DFT results

Al₂NiPt in P2₁; MACE-MPA-0 (machine-learned potential); bulk elastic modulus 173 GPa
Ni₄Pt₃Fe₂Mn₃ in Pm; PET-OMat-S (machine-learned potential) (remark: not the ground state); bulk elastic modulus 136 GPa
CoRh in P-6m2; PET-OMat-S (machine-learned potential); bulk elastic modulus 140 GPa
alpha-AlF3 in R-3c; DFT-PBE; bulk elastic modulus 37 GPa; vs measured: bulk modulus 53.06 GPa (powder, 295 K, diamond-anvil X-ray diffraction)
ordered Si₆Sn₀.₅Ge₀.₅C₅ in Amm2; MACE-MPA-0 (machine-learned potential); bulk elastic modulus 171 GPa
CuAu7 in Fm-3m; MACE-MPA-0 (machine-learned potential); bulk elastic modulus 133 GPa
ordered InAl₀.₅Ga₀.₅ZnO₄ in R3m; DFT-PBE; bulk elastic modulus 159 GPa
PbSn₃O₄ in I4mm; PBE+D3(BJ); bulk elastic modulus 40 GPa
K2AlInTe4 in I-42m; DFT-PBEsol; bulk elastic modulus 20 GPa
CoNiB2 in Pmn21; PET-OMat-S (machine-learned potential); bulk elastic modulus 276 GPa
WTiO₄ in Pc; MACE-MPA-0 (machine-learned potential); bulk elastic modulus 134 GPa
WOSe in P-6m2; DFT (LDA); bulk elastic modulus 89 GPa
GaAlFeF₉ in P3m1; PET-OMat-S (machine-learned potential); bulk elastic modulus 108 GPa
B3 MgO; DFT-r2SCAN; bulk elastic modulus 126 GPa; vs measured: MgO (phase not stated): bulk modulus 160 GPa (single crystal, adiabatic, Birch-Murnaghan fit, shock-wave Hugoniot)
CsRb3H4 in Pm-3m; PBE+D3; bulk elastic modulus 10 GPa
WTiSi₄ in F222; PET-OMat-S (machine-learned potential); bulk elastic modulus 179 GPa